Calculated properties

tetragonal WZnGa2 (I-4m2) was studied in DFT-LDA, where its V/N equals 14.1 Å3/atom. Within PET-OMat-S (machine-learned potential), Ca2GaSe4 (P21/c) is found to have a V/N of 26.6 Å3/atom. Within hybrid DFT (HSE06), orthorhombic ZrSeTe (I212121) (+1% uniaxial strain along [010]) is found to have a calculated smallest valence-to-conduction band gap at the same k-point of 2.152 eV, a median optical excitation energy of 4.677 eV, a strain energy of 0.116 meV per atom and a σ (uniaxial, tension positive) of 0.121 GPa. orthorhombic TiIrSi (Pnma) (+0.5% uniaxial strain along [001]) was studied in DFT (r2SCAN), where its longest Ti bond length in the first coordination shell equals 2.907 Å and its average transverse strain equals -0.164 %. cubic Nb3Cu (Pm-3n) was studied in rSCAN, where its density of states within about 0.2 eV of the Fermi energy equals 1.338 states/eV per atom. Within M06-SX, orthorhombic YBiO2Se (Cmcm) (-1.2% biaxial strain in the (100) plane) is found to have a calculated energy band gap of 2.62 eV. trigonal Hf2Ni12Si7 (P-3) was studied in MACE-MPA-0 (machine-learned potential), where its V/N equals 12.5 Å3/atom. C10H6O6 (C2/c) (at 4.5 GPa) was studied in DD-PBE0, where its calculated energy band gap equals 3.88 eV. Within vdW-DF2, monoclinic CBr2OS (P21/c) (remark: doubtful) is found to have a CBM effective mass of 2.85 m₀. Within DFT (r2SCAN), monoclinic Rh3ReAs4 (Pm) is found to have a formation energy of -0.37 eV atom⁻¹. K2BaIrO5 (Immm) (at 8 GPa) was studied in DFT (r2SCAN), where its density of states within about 0.2 eV of the Fermi energy equals 0.569 states/eV per atom. monoclinic Na4Cu2I5Cl (C2/m) was studied in DFT (PBEsol), where its reciprocal of the direction-averaged inverse hole effective mass equals 0.848 m₀. Within MACE-MPA-0 (machine-learned potential), hexagonal InCoS2 (P63/mmc) is found to have a lowest optical-branch frequency at the BZ center (negative for an imaginary mode) of 15.95 1/cm. rhombohedral Cd3Hg4STe6 (R3m) was studied in PET-OMAD-S (machine-learned potential), where its formation energy equals -0.24 eV atom⁻¹. Within DFT (PBEsol), monoclinic Zn6SSe2Te3 (Pm) (+1.5% biaxial strain in the (001) plane) is found to have a reciprocal of the direction-averaged inverse hole effective mass of 0.209 m₀, a strain energy of 3.680 meV per atom and an average in-plane stress (tensile positive) of 1.703 GPa. USi3 (Pm-3m) was studied in DFT (PBEsol), where its stiffness matrix element C44 equals 126.9 GPa, its Poisson's ratio νH in the Hill approximation equals 0.197, its polycrystalline longitudinal sound velocity equals 5.905 km s⁻¹, its polycrystalline shear wave velocity equals 3.627 km s⁻¹ and its θD from elastic constants equals 475.0 K. monoclinic Cu2SiSe3 (Cc) was studied in hybrid DFT (HSE06), where its median optical excitation energy equals 4.871 eV. Within DFT (PBEsol), orthorhombic Ir2PtMn (Pmmm) is found to have a total magnetic moment per atom of 0.00 μB/atom. 1T-Gd2CCl2 (P-3m1) was studied in rVV10, where its lattice parameter a equals 3.781 Å, its c equals 9.188 Å, its volumetric mass density equals 5.800 g cm⁻³ and its mean NN distance equals 2.672 Å. Experiment gives it a = 3.763, c = 9.459 Å (diffraction). Within DFT (r2SCAN), monoclinic UCu2P2O10 (C2/m) (+3% biaxial strain in the (010) plane, other dimensions held) is found to have a total magnetic moment per atom of 0.00 μB/atom. orthorhombic AgZn5 (Cmmm) (-1.2% biaxial strain in the (001) plane) was studied in DFT (r2SCAN), where its lattice parameter a equals 3.823 Å, its cell length b equals 11.69 Å, its c equals 3.885 Å, its volumetric mass density equals 8.319 g cm⁻³, its mean NN distance equals 2.686 Å and its minimum first-shell coordination distance d_min of Zn equals 2.658 Å. orthorhombic Ca4N2Se (Cmcm) was studied in SevenNet-0 (machine-learned potential), where its G_Hill equals 32.17 GPa, its polycrystalline Young's modulus (Hill) equals 81.79 GPa, its Poisson's ratio νH in the Hill approximation equals 0.271, its polycrystalline longitudinal sound velocity equals 5.702 km s⁻¹, its polycrystalline shear wave velocity equals 3.196 km s⁻¹ and its θD from elastic constants equals 389.3 K. Within hybrid DFT (HSE06), orthorhombic Cd3Hg2S5 (Imm2) (+1.5% biaxial strain in the (001) plane) is found to have a V/N of 26.0 Å3/atom. Within SevenNet-0 (machine-learned potential), rhombohedral Mg2HfAsO6 (R3) is found to have a formation energy of -2.41 eV atom⁻¹.